Computed values

orthorhombic cesium monosilicide (Cmcm, #63) / SevenNet-0 (machine-learned potential) / volume 37.7 Å3/atom [experiment: CsSi (P-43n): volume 38.53 Å³/atom (293 K, diffraction)]